Computed values

Q: What does DFT (PBEsol) give for monoclinic Ge2Mn (C2/m)?
A: The net magnetization is 0.1 μB per atom.

Q: What does vdW-DF2 give for monoclinic ordered Al0.5Ga0.5Se (Cm) (remark: doubtful: it includes the strain energy of another functional's geometry)?
A: The heat of formation is -0.7 eV per atom.

Q: What does PET-OMAD-S (machine-learned potential) give for monoclinic ordered Sn0.5Ge0.5 (P21)?
A: The bulk modulus K is 44 GPa.

Q: What does PBEsol+DMFT give for Cu2CdS4 (I41/a)?
A: The max. long-lived d moment (PM state) is 0.008 μB, the largest instantaneous d-shell moment m_inst is 0.419 μB and the m*/m_band is 1.001.

Q: What does DFT-LDA give for VS3 (Cmcm) (at 1 GPa)?
A: The electronic density of states near the Fermi level (within about 0.2 eV) is 0.350 states/eV per atom.

Task: estimate the DFT (PBEsol) result for InSnSb (F-43m).
Answer: volume per atom 30 Å^3/atom

Q: What does hybrid DFT (HSE06) give for Pb2VMo2Se10 (P-3m1)?
A: The calculated bandgap is 0.0 eV.

Q: What does mBEEF give for orthorhombic Cr3Fe5 (Cmmm) (remark: doubtful)?
A: The electronic density of states near the Fermi level (within about 0.2 eV) is 0.816 states/eV per atom, the spin polarization near E_F is -38.49 % and the max. atomic spin moment m_s is 2.332 μB.

Task: estimate the PET-OMat-S (machine-learned potential) result for Ca2PH (P4/nmm) (remark: without LO-TO splitting).
Answer: ω_max(Γ) 1114 cm-1

Q: What does DFT (r2SCAN) give for CoNi5Cu4 (P4/mmm) (-0.8% uniaxial strain along [100]) (remark: doubtful)?
A: The spin polarization near E_F is -49.29 %.

Q: What does DFT (r2SCAN) give for rhombohedral Al6As3GaP4 (R3m) ((0001) biaxial strain, ε_∥ = +1.6%, ε_⊥ = 0)?
A: The directional harmonic mean hole mass ⟨1/m_h*⟩⁻¹ is 0.313 mₑ, the elastic strain energy is 6.910 meV atom⁻¹ and the direction-averaged in-plane stress σ_ip (positive for tension) is 3.149 GPa.

Experiment gives C6H16Cu2N2O12 (P-1) at ambient pressure a volume of 9.22 Å³/atom (293 K, diffraction).
Task: estimate the rVV10 result for triclinic C6H16Cu2N2O12 (P-1) (under 1 GPa pressure).
Answer: volume per atom 9 Å^3/atom

Q: What does rVV10 give for tetragonal CoGeLa (P4/nmm) ((001)-plane biaxial strain: -1.5%)?
A: The net magnetization is 0.1 μB per atom.

Measurements on Co2SnZr (Fm-3m) find a density of 8.99 g/cm³ (AlCu2Mn type, X-ray density) and a = 6.233 Å (AlCu2Mn type, powder).
Task: estimate the DFT (PBEsol) result for Heusler Co2SnZr.
Answer: ρ 9.130 g/cm³, average nearest-neighbor distance 2.685 Å, unit-cell edge length a 6.201 Å and average nearest-neighbor distance at the 8-coordinate Zr site 2.685 Å

Task: estimate the WC result for trigonal Al4Fe3Mn2 (P-3m1).
Answer: electronic density of states near the Fermi level (within about 0.2 eV) 0.862 states/eV per atom, spin polarization near E_F -25.57 % and max. atomic spin moment m_s 1.704 μB

Task: estimate the DFT-LDA result for orthorhombic PtSbSe (Pmn21).
Answer: calculated bandgap 0.0 eV

Q: What does rev-vdW-DF2 give for monoclinic C4H4N8O2 (P21/c)?
A: The calculated bandgap is 2.2 eV.

Task: estimate the PET-OMat-S (machine-learned potential) result for Pt5CuP (P4/mmm).
Answer: elastic constant C44 57.73 GPa, Poisson's ratio (Voigt–Reuss–Hill average) 0.365, longitudinal sound velocity v_l (polycrystalline) 4.211 km s⁻¹, transverse elastic wave velocity in the polycrystal 1.940 km s⁻¹ and θ_D from the mean sound velocity 263.1 K

Task: estimate the r²SCAN+D3(BJ) result for rhombohedral I2Sr2Te (R-3m).
Answer: elastic constant C13 9.07 GPa, elastic constant C33 20.32 GPa, elastic constant C44 6.82 GPa and Poisson's ratio (Voigt–Reuss–Hill average) 0.264

Task: estimate the EV93 result for monoclinic HfNb2S8Ta (C2/m).
Answer: electronic density of states near the Fermi level (within about 0.4 eV) 0.366 states/eV per atom

Q: What does DFT (r2SCAN) give for Zr2Ni4GaSb (P-3m1) (-1% uniaxial strain along [1-100])?
A: The average transverse strain is 0.331 %.

Q: What does Stillinger-Weber (force field) give for open-framework Si (Si24) (shear strain of +1.12% between the [010] and [100] directions)?
A: The elastic strain energy is 0.325 meV atom⁻¹ and the shearing stress (τ) is 0.418 GPa.

Task: estimate the PET-OMat-S (machine-learned potential) result for CsKCdPb (Ama2).
Answer: volume per atom 46 Å^3/atom

Task: estimate the PET-OMat-S (machine-learned potential) result for Fe5Pt6Mn (Cmmm).
Answer: heat of formation -0.3 eV per atom

Task: estimate the rev-vdW-DF2 result for monoclinic GeNSr2Zn (P21/m) (remark: doubtful: it includes the strain energy of another functional's geometry).
Answer: heat of formation -0.6 eV per atom

Task: estimate the hybrid DFT (HSE06) result for Ca3Mn2FeO9 (P3m1) (on the lattice of Sr3Mn2FeO9).
Answer: max. atomic spin moment m_s 3.649 μB

Task: estimate the hybrid DFT (HSE06) result for orthorhombic ordered MgSb0.5As1.5 (Cmc21) (under 0.5 GPa pressure).
Answer: calculated minimum direct energy gap 1.380 eV

Task: estimate the M06-HF result for triclinic AlCu2GaSSe3 (P1).
Answer: calculated bandgap 7.6 eV

Task: estimate the DFT (PBEsol) result for tetragonal CaIn2Pb (P4/mmm).
Answer: θ_D from the mean sound velocity 177.3 K

Q: What does DFT (r2SCAN) give for monoclinic Ag2O4SiZn (Pc) ((010)-plane biaxial strain: +1%)?
A: The calculated minimum direct energy gap is 1.131 eV.

Q: What does DFT (PBEsol) give for tetragonal F2GaH4Lu (I4/mmm) (remark: doubtful)?
A: The average nearest-neighbor distance is 1.821 Å.

Task: estimate the r²SCAN+SOC result for tetragonal Ge2V (I4/mmm).
Answer: calculated bandgap 0.0 eV